SnBiSbTe₄ in R3m, two-dimensional crystal, 2 layers by r²SCAN (remark: doubtful) → electron affinity 4.34 eV
ordered WS₁.₂₅Se₀.₇₅ in Cm, two-dimensional crystal, 1 layer by PBE+D3(BJ) (remark: doubtful) → electron affinity 3.35 eV
InAlS3 in R-3, (10-10) surface, 3.7 Å film by PBE+D3 → electron affinity 4.48 eV
GaAl₂As₃, (100) surface slab, about 10 Å thick ({110} on the underlying cubic axes), with Sb for the outermost As by r²SCAN → electron affinity 4.28 eV
ditantalum pentoxide in Pmmn, (010) facet, 6.5 Å film by LDA → electron affinity 4.08 eV; vs measured: Ta2O5 (phase not stated): electron affinity 3.3 eV
ordered InAs₀.₅P₀.₅ in P3m1, (11-20) facet, 6.3 Å film by r²SCAN+rVV10 → electron affinity 4.18 eV
Sc2GaN3 in P-3m1, (10-10) surface, 8.2 Å film by revTPSS → electron affinity 3.37 eV
wurtzite indium monophosphide, (11-20) facet, 6.3 Å film by HSE06@PBE → electron affinity 3.98 eV; vs measured: InP (zincblende, F-43m): electron affinity 4.38 eV
B4 magnesium selenide, (11-20) facet, 10.5 Å film by PBEsol+D3 → electron affinity 3.43 eV
ordered Ga₀.₅Al₀.₅N in P3m1, (11-20) facet, 4.7 Å film by HSE06@PBE → electron affinity 3.51 eV
ordered In₀.₅Ga₀.₅Se₀.₅Te₀.₅ in R3m, two-dimensional crystal, 2 layers by r²SCAN+rVV10 (remark: doubtful) → electron affinity 4.49 eV
lonsdaleite germanium, (11-20) facet, 6.0 Å film, hydrogen-capped by PBEsol+D3(BJ) → electron affinity 2.73 eV
InGaAlBSb₄ in Cm, (010) facet, 4.3 Å film by PBE → electron affinity 3.94 eV
barium disulfide in Cmmm, (100) facet, 8.6 Å film by PBEsol+D3 → electron affinity 2.42 eV
Al2SeS in Pmn21, (100) surface, 5.6 Å film by LDA → electron affinity 4.66 eV
ordered Zr₀.₅Ti₀.₅O₂ in C2/m, (100) facet, 12.1 Å film by MS2 → electron affinity 4.01 eV
rhombohedral Bi2Se3 in R-3m, sheet, 3 layers by PBEsol+D3(BJ) → electron affinity 5.22 eV
Al₃N₂As in Imm2, (100) facet, 8.2 Å film by r²SCAN+SOC → electron affinity 3.54 eV
carbon in Fd-3m, (110) facet, 6.3 Å film, hydrogen-capped by r²SCAN → electron affinity 0.64 eV
ordered AlP₀.₂As₀.₆Sb₀.₂ in R3m, (11-20) facet, 6.1 Å film by PBEsol → electron affinity 5.13 eV
indium(II) sulfide in R3m, two-dimensional crystal, 4 layers by LAK (remark: doubtful) → electron affinity 4.45 eV
RuGeS in Pmn2₁, (100) facet, 5.9 Å film by r²SCAN → electron affinity 4.46 eV
ordered BiSbSe₀.₅Te₂.₅, neutral Bi-on-Sb antisite in a sheet, 20-atom cell by PBE → electron affinity 4.49 eV
r-boron nitride in R3m, two-dimensional crystal, 4 layers by LDA (remark: doubtful) → electron affinity 2.59 eV; vs measured: BN (cubic, F-43m): electron affinity -0.3 eV